| crystal | space group | case | method | remark | result | experimental value |
|---|---|---|---|---|---|---|
| BaOTeZn | P6<sub>3</sub>mc, #186 | - | SCAN | - | ΔH<sub>f</sub> -1.8 eV per atom | - |
| SrAg2GaGe | I4mm | - | MS0 | - | ΔH<sub>f</sub> -0.4 eV per atom | - |
| hafnium tin sulfide (HfSnS<sub>4</sub>) | C2/m, #12 | - | HSE06+D3(BJ) | - | lowest zone-center optical phonon frequency (negative if imaginary) 47.16 1/cm | - |
| ordered Cd<sub>0.5</sub>Mg<sub>0.5</sub>S<sub>0.75</sub>Se<sub>0.25</sub> | R3m, #160 | - | DFT (PBEsol) | - | lowest zone-center optical phonon frequency (negative if imaginary) 35.70 1/cm; orientationally averaged electronic relative permittivity ε<sub>r</sub>,∞ 5.290; isotropically averaged refractive index n(λ → ∞) 2.300; n<sub>e</sub> − n<sub>o</sub> -0.028 | - |
| ScRhFeCd intermetallic | I-4m2, #119 | - | HSE12s | doubtful: it relaxed to a cell whose proportions differ from the given one's by over 8% | calculated bandgap energy 0.0 eV | - |
| Al<sub>8</sub>NP<sub>7</sub> | P-4m2, #115 | - | AM05 | - | mean atomic volume 19 Å3/atom | - |
| tungsten vanadium carbide (W<sub>2</sub>V<sub>3</sub>C<sub>5</sub>) | P-6m2, #187 | - | MACE-MPA-0 (machine-learned potential) | - | ΔH<sub>f</sub> -0.2 eV per atom | - |
| Al<sub>2</sub>B<sub>6</sub>N<sub>5</sub>P<sub>3</sub> | P3m1, #156 | -3% biaxial strain in the (0001) plane | GFN1-xTB (tight binding) | - | energy relative to the unstrained structure 21.35 meV/atom; half-trace of the in-plane stress tensor (compression negative) -11.69 GPa | - |
| BaLu2S4 | Fd-3m | - | DFT (r2SCAN) | - | mean atomic volume 29 Å3/atom | BaLu2S4 (Pnma): volume 24.44 Å³/atom (293 K, diffraction) |
| Rb<sub>2</sub>LiBi intermetallic | Cmcm, #63 | - | MACE-MPA-0 (machine-learned potential) | - | mean atomic volume 42 Å3/atom | - |
| Ni<sub>2</sub>CuAl intermetallic | P4/mmm, #123 | - | EAM (force field) | doubtful: it relaxed to a cell whose proportions differ from the given one's by over 8%; without LO-TO splitting | ω<sub>max</sub>(Γ) 319 1/cm | - |
| chalcopyrite MgSiP2 | I-42d | on the lattice of CdSiP2 | DD-PBE0+SOC | - | calculated bandgap energy 2.2 eV | unstrained MgSiP2 (chalcopyrite, I-42d): band gap 2.03 eV (298 K, pseudodirect, E perpendicular to c, photoconductivity) |